HISS gives Rb2BaThS4 (P2/m) a calculated bandgap energy of 3.51 eV. As measured, Cu2SnS3 (Cc) has a = 6.65, b = 11.53, c = 6.66 Å (powder, on the paper's own axes) and a density of 4.708 g/cm³ (monoclinic, single crystal, X-ray density). PBEsol gives Cu2SnS3 (Cc) a lattice parameter a of 6.592 Å, a unit-cell parameter b of 11.41 Å, a c of 6.616 Å, a mass density of 4.847 g/cc, a nearest-neighbor distance averaged over all atoms of 2.293 Å and a β (conventional cell) of 109.7 degrees. PET-OMAD-S (machine-learned potential) gives NbTiSiGe₃ (C2, No. 5) a G_VRH of 99.79 GPa, a VRH-averaged elastic modulus E of 240.5 GPa, a Poisson's ratio (Voigt–Reuss–Hill average) of 0.205, a longitudinal acoustic velocity (polycrystalline average) of 6.201 km/s, a shear sound speed (polycrystalline) of 3.777 km/s and a θ_D from elastic constants of 500.3 K. PBEsol gives NaIrF₆ (R-3, No. 148) (uniaxial [1-100] strain of +3%) a calculated bandgap energy of 0.00 eV. LAK predicts that Fr₂MnI₂Cl₄ (I4/mmm, No. 139) (remark: doubtful: it includes the strain energy of another functional's geometry) has a formation energy referenced to the Fm-3m phases of Fr₂MnCl₆ and Fr₂MnI₆ of -9.094 meV atom⁻¹. PBEsol gives TaNbW₂Mo₈ (P-1, No. 2) a D(E) averaged from about 0.4 eV below to about 0.4 eV above E_F of 0.515 states/eV per atom. r2SCAN predicts that ScNi₂P₂ (I4/mmm, No. 139) has a c-axis resistivity–mean free path product of 13.95 10⁻¹⁶ Ω m². PBEsol gives Cu₂CdSiSeSTe₂ (P1, No. 1) a calculated bandgap energy of 0.46 eV. r2SCAN gives Sr₂Ag₃In (Cm, No. 8) an electron-phonon coupling strength λ of 0.415 and an electronic mean free path ℓ at 300 K of 5.135 nm. WC gives RbNa2BN2 (I4/mmm) (on the lattice of KNa2BN2) a calculated smallest direct gap of 2.682 eV. RPA@r2SCAN predicts that 2H-ScCuO₂ has a ΔH_f of -2.64 eV atom⁻¹. LDA gives Ca3GaO (Pm-3m) a compression modulus of 62 GPa. HSE03+SOC predicts that W₃Rh (Pm-3n, No. 223) has a D(E) averaged from about 0.2 eV below to about 0.2 eV above E_F of 0.806 states/eV per atom. PBEsol predicts that Ta₃Ti₂W (Cmmm, No. 65) has a cell volume per atom of 16.9 A^3/atom. HISS+SOC predicts that BaSrCu₃O₅ (Amm2, No. 38) has a calculated bandgap energy of 0.00 eV. EAM (force field) gives TaPt₂Cu (Pmmm, No. 47) (remark: without LO-TO splitting) a highest phonon wavenumber at q = 0 (without LO–TO splitting) of 198 1/cm. HSE06 predicts that Cu3Au-type HfPt₃ (-2.25% biaxial (001) strain at constant perpendicular cell length) has a calculated bandgap energy of 0.00 eV. HSE06 gives FrRbAg2Te2 (P-3m1) (+2.25% shear strain between [11-20] and [1-100]) a lowest zone-centre optic mode frequency (negative when imaginary) of 32.49 1/cm. PET-OMAD-S (machine-learned potential) predicts that SnSi₃ (Cm, No. 8) has a ΔH_f of 0.10 eV atom⁻¹. r2SCAN gives In₄GaAs₃Sb₂ (R3m, No. 160) (biaxial ε_∥ = +0.5%, (11-20) plane) a c of 54.22 Å, a mass density of 5.486 g/cc, a nearest-neighbor distance averaged over all atoms of 2.658 Å, a shortest In–neighbor distance in the first coordination shell of 2.638 Å, a d_max from In to its first coordination shell of 2.838 Å and a relative change in the (11-20) interplanar spacing of -0.454 %. r2SCAN gives CsBeBrCl2 (Cc) (-1.2% uniaxial strain along [100]) (remark: without LO-TO splitting) a highest phonon wavenumber at q = 0 (without LO–TO splitting) of 605 1/cm. Stillinger-Weber (force field) gives Zn6SeSTe4 (I222) (remark: doubtful: it relaxed to a cell whose proportions differ from the given one's by over 8%) a lowest zone-centre optic mode frequency (negative when imaginary) of 48.80 1/cm. RPA@PBEsol predicts that HfRuCoAl (F-43m, No. 216) (remark: doubtful: it includes the strain energy of another functional's geometry) has a ΔH_f of -0.66 eV atom⁻¹. r2SCAN gives TaNbZn₂ (P4/mmm, No. 123) a D(E) averaged from about 0.2 eV below to about 0.2 eV above E_F of 0.403 states/eV per atom, a ħω_p (directional average) of 5.632 eV, an ω_p (basal plane) of 6.452 eV, a Drude ħω_p (c-axis component) of 3.451 eV, a directionally averaged resistivity–mean free path product of 11.13 10⁻¹⁶ Ω m² and an in-plane ρλ product of 8.676 10⁻¹⁶ Ω m².